DFT results

Hg7InS6Cl5 (space group P-1)
functional: SCAN
enthalpy of formation: -0.57 eV atom⁻¹

chalcopyrite ZnGeP2 (space group I-42d)
functional: vdW-DF-cx
enthalpy of formation: -0.20 eV atom⁻¹
experiment: formation enthalpy -96.7 kJ/mol

calcium metagermanate perovskite (space group Pnma)
functional: rVV10
enthalpy of formation: -2.39 eV atom⁻¹
experiment: CaGeO3 (triclinic, P-1): formation enthalpy -1285.3 kJ/mol (298 K)

hexagonal chromium monohydride
functional: vdW-DF3-opt2
bulk modulus B: 258 GPa
experiment: bulk modulus 248 GPa (298 K, DAC XRD compression)

Cu2MnAl Heusler alloy (space group Fm-3m)
functional: PBE+D3
spin contribution to the Mn magnetic moment: 3.27 Bohr magnetons
experiment: ordered moment 3.7 μB (for Mn, 77 K, neutron diffraction)

A15 Mo3Si (space group Pm-3n)
functional: revPBE
a: 4.922 Å
experiment: a = 4.888 Å (A15)

LiNb3O8 (lithium triniobate) (space group P21/c)
functional: revPBE+D3
remark: of the electrons alone, at long wavelengths
optical index n: 2.36
optical anisotropy Δn: 0.112

diamond (carbon)
functional: DFT-PBE
static dielectric constant ε_0: 5.8
experiment: static permittivity 5.7 (diamond, CVD)